{"formula": "ZrW2CrC4", "sg": "R3m", "xc": "PBEsol+DMFT", "largest lasting moment of a d shell in the paramagnet [μB]": 1.404, "largest instantaneous moment of a d shell [μB]": 2.302, "mass enhancement of the quasiparticles": 2.402}
{"formula": "Ga2Ge3S3Te3", "sg": "R3m", "xc": "r2SCAN+rVV10", "volume [Å³ per atom]": 23}
{"formula": "Ag₅Cu₃", "sg": "P4/mmm, No. 123", "xc": "r²SCAN", "lattice constant a [Å]": 2.872, "lattice constant c [Å]": 14.68, "density [g/cm³]": 10.01, "mean distance to the nearest neighbour [Å]": 2.674}
{"formula": "PbS (lead sulphide)", "sg": "Cmcm, No. 63", "case": "under 6 GPa", "xc": "HSE06+BSE", "median energy of the optical transitions [eV]": 3.172}
{"formula": "Cs₂AuAs", "sg": "Cmcm, No. 63", "case": "same cell size and shape as Cs₂AuSb", "xc": "r²SCAN", "hole mass (harmonic mean over directions) [m_e]": 1.138}
{"formula": "Ga3AlNSb3", "sg": "Pmm2", "xc": "GGA-PBEsol", "volume [Å³ per atom]": 23}
{"formula": "Sr₂SnI₆", "sg": "R3̄m, No. 166", "xc": "PET-OMAD-S+D3(BJ) (machine-learned potential)", "formation energy [eV per atom]": -1.6}
{"formula": "ordered Sn₂.₅Si₀.₅Pb₂", "sg": "Cm, No. 8", "xc": "TPSS", "remark": "doubtful: it includes the strain energy of another functional's geometry", "formation energy [eV per atom]": 0.2}
{"formula": "C4H6Te2", "sg": "Fdd2", "xc": "TM", "remark": "doubtful", "electron effective mass [electron masses]": 1.71}
{"formula": "GaAl₃P₃Sb", "sg": "R3m, No. 160", "xc": "HSE", "volume [Å³ per atom]": 22}
{"formula": "Ca₃SbBrCl₂", "sg": "P4/mmm, No. 123", "xc": "PET-MAD-S 1.6+D3(BJ) (machine-learned potential)", "formation energy [eV per atom]": -2.2}
{"formula": "Co₃GeTe₄", "sg": "I4̄2m, No. 121", "case": "spin polarization neglected", "xc": "optPBE-vdW", "density of states within about 0.4 eV of the Fermi level [states/eV per atom]": 1.098}
{"formula": "YSc₂Hf₃N₆", "sg": "C2/m, No. 12", "case": "(010) plane strained biaxially by +2%", "xc": "r²SCAN", "longest distance from N to its first shell of neighbours [Å]": 2.412, "strain normal to the (010) plane [%]": -0.976}
{"formula": "VGaO₂", "sg": "R3̄m, No. 166", "xc": "mBEEF", "density of states within about 0.2 eV of the Fermi level [states/eV per atom]": 0.666, "mean Fermi velocity [10⁵ m/s]": 3.060}
{"formula": "Ta6CrMo5", "sg": "Immm", "case": "-1.5% biaxial strain in the (010) plane", "xc": "GGA-PBEsol", "volume [Å³ per atom]": 16}
{"formula": "Hf₃Pb₂", "sg": "P4/mbm, No. 127", "xc": "MS-B86bl", "density of states within about 0.2 eV of the Fermi level [states/eV per atom]": 0.731}
{"formula": "SrS3", "sg": "Aea2", "case": "-1.2% biaxial strain in the (001) plane", "xc": "LDA", "hole mass (harmonic mean over directions) [m_e]": 0.584, "energy relative to the unstrained cell [meV/atom]": 1.593, "mean in-plane stress, positive in tension [GPa]": -0.922}
{"formula": "Zr₂CoNi₃Ge₃", "sg": "Amm2, No. 38", "case": "(001) plane strained biaxially by -1%", "xc": "r²SCAN", "density of states within about 0.2 eV of the Fermi level [states/eV per atom]": 0.595, "energy relative to the unstrained cell [meV/atom]": 3.092, "mean in-plane stress, positive in tension [GPa]": -3.619}
{"formula": "ZnO (zinc monoxide)", "sg": "P3m1, No. 156", "case": "(0001) plane strained biaxially by +3.6%", "xc": "r²SCAN", "volume [Å³ per atom]": 12, "lab value": "unstrained ZnO (P63mc): volume 11.90 Å³/atom (293 K, diffraction)"}
{"formula": "Sr₂Fe₄GeP₃", "sg": "Amm2, No. 38", "case": "+0.75% shear deformation between [100] and [010]", "xc": "r²SCAN", "density of states within about 0.2 eV of the Fermi level [states/eV per atom]": 0.535, "energy relative to the unstrained cell [meV/atom]": 0.234, "shear stress [GPa]": 0.608}
{"formula": "bcc metallic silver", "case": "+2.4% axial strain in the [001] direction", "xc": "r2SCAN+D3(BJ)", "remark": "doubtful", "energy relative to the unstrained cell [meV/atom]": -3.163}
{"formula": "Hf₃Zr₃PtLi", "sg": "R3, No. 146", "xc": "LDA", "density of states within about 0.2 eV of the Fermi level [states/eV per atom]": 1.370}
{"formula": "TiWNiAl₅", "sg": "P2, No. 3", "xc": "r²SCAN", "shortest distance from Ni to its first shell of neighbours [Å]": 2.630, "longest distance from Ni to its first shell of neighbours [Å]": 2.879}
{"formula": "Ru₂Ag₂Co", "sg": "R3m, No. 160", "case": "moments aligned ↑↑↓", "xc": "GGA-PBEsol", "mean distance to the nearest neighbour [Å]": 2.614}